First-principles data

| crystal | symmetry | system | functional | remark | result | experimental value |
|---|---|---|---|---|---|---|
| orthorhombic tridymite (SiO₂) | C222₁, No. 20 | at 1.5 GPa | r2SCAN meta-GGA | without LO-TO splitting | highest-frequency Γ mode without LO–TO splitting 1266 cm⁻¹ | SiO2 (P42/mnm) at ambient pressure: highest zone-centre phonon = 966.2 cm⁻¹ (Raman) |
| orthorhombic ZrGe₂ | Fddd, No. 70 | - | MACE-MPA-0 (machine-learned potential) | - | ΔHf -0.54 eV per atom | - |